Computed values

Compound; Space group; Case; Functional; Remark; Result; measured
TiCrSb2; -; (10-10) film, about 14 Å thick; GGA-PBEsol; -; E_vac − EF 4.78 eV; -
Mg2Pr; Fd-3m, no. 227; -; RPBE+U; -; "mean density of states in a window of roughly ±0.4 eV centred on EF 1.397 states/eV per atom; electron spin polarization in an energy window around EF 42.65 %; maximum atom-resolved spin moment 2.562 μB"; ordered moment = 2 μB (for Pr, neutron powder diffraction)
HfTaCN; P1; neutral Ta vacancy (site 2 of 3), 24-atom cell; r2SCAN+SOC; -; mean density of states in a window of roughly ±0.4 eV centred on EF 0.260 states/eV per atom; -
LaBi2FeO6; R3, no. 146; neutral Fe-on-Bi antisite (Fe(Bi)) (site 1 of 2), 30-atom cell; GGA-PBE; -; "calculated largest Eg near the Fermi energy 0.739 eV; calculated E_gap (HOMO-LUMO) 0.739 eV"; -
Cs2Ga2Br3Cl3; Fmm2; -; HSE; -; calculated direct gap Eg,dir 2.320 eV; -
orthorhombic germanium monosulfide; Pnma, no. 62; ultrathin sheet, 1 layer; PBE0@PBE; -; calculated direct gap Eg,dir 3.160 eV; bulk GeS (Pnma): smallest direct gap = 1.6 eV (single crystal, room-temperature absorption)
hcp aluminum; -; (0001) surface, 7.0 Å film; MS2; doubtful: it includes the strain energy of another functional's geometry; γ_surf 0.87 J/m^2; Al (Fm-3m): mean surface energy = 0.98 J/m²
ordered Al0.25Ga0.75Sb; P-43m, no. 215; -; GGA-PBEsol; -; ΔH_mix relative to GaSb (F-43m) and AlSb (F-43m) 3.161 meV atom⁻¹; -
HfGe2TiO8; I-4, no. 82; -; GGA-PBEsol; -; V/N 9.8 Å^3/atom; -
Al2PAs; R3m; (11-20) surface, 7.9 Å film; GGA-PBEsol; -; "mean nearest-neighbor separation 2.365 angstrom; vertical distance between the film's topmost and bottommost nuclei 6.582 angstrom; minimum nearest-neighbour distance 2.327 angstrom"; -
ordered PbS0.5Se0.5; P4/nmm, no. 129; (100) surface, 6.4 Å film; WC; doubtful: it includes the strain energy of another functional's geometry; γ_surf 0.59 J/m^2; -
SnGeSSe3; P3m1; P substituting for Se (site 3 of 3), 1 in 12; PBE+D3(BJ); doubtful; substitutional energy 1.43 eV; -
Hg2ZnTe3; C2, no. 5; neutral interstitial O atom (O(i)), 24-atom cell; PBE+D4; -; "calculated largest Eg near the Fermi energy 0.566 eV; calculated E_gap (HOMO-LUMO) 0.566 eV"; -
ordered WGe0.5Si1.5; Amm2, no. 38; -; PET-OMat-S (machine-learned potential); -; "shear modulus (VRH average) 147.6 GPa; VRH Young's modulus 356.5 GPa"; -
YSc2InN4; I-4m2, no. 119; (100) surface, 9.3 Å film; r²SCAN; -; IP 3.80 eV; -
CdHg2SeTe2; P3m1, no. 156; neutral Te self-interstitial (Te(i)), 24-atom cell; GGA-PBEsol; -; "calculated largest Eg near the Fermi energy 0.338 eV; calculated E_gap (HOMO-LUMO) 0.338 eV"; -
W2Mo; P-3m1, no. 164; (10-10) surface, 11.5 Å film; GGA-PBE; -; E_vac − EF 4.28 eV; -
GeSi3H; -; ultrathin sheet; GGA-PBEsol; -; calculated direct gap Eg,dir 0.584 eV; -
CoRu7Ge4Si4; P1, no. 1; far pair; PBE+rVV10L; -; "net spin magnetic moment per cell 2.002 μB; maximum atom-resolved spin moment 0.799 μB"; -
P-gold(I) bromide; -; Cd incorporated on the Au sublattice (Cd(Au)), under +1.2% of biaxial strain in the (001) plane, 12.5% Cd; PBE0; doubtful; "net spin magnetic moment per cell 0.500 μB; maximum atom-resolved spin moment 0.128 μB"; -
chalcopyrite-type zinc germanium phosphide; -; neutral P-on-Ge antisite (P(Ge)), 32-atom cell, from the pure elements; PET-MAD-S 1.6 (machine-learned potential); -; formation energy 0.75 eV; -
HfZrSn2S8; Pm, no. 6; -; PET-OMat-S+D3(BJ) (machine-learned potential); -; V/N 22.3 Å^3/atom; -
zinc-blende GaAs; F-43m; -; GGA-PBE; -; calculated E_gap (HOMO-LUMO) 0.164 eV; -
TaNi2; -; thin (110)-oriented layer, about 11 Å thick, with Fe for the outermost Ni; GGA-PBE; -; "mean density of states in a window of roughly ±0.2 eV centred on EF 0.904 states/eV per atom; electron spin polarization in an energy window around EF -35.20 %; maximum atom-resolved spin moment 2.007 μB"; -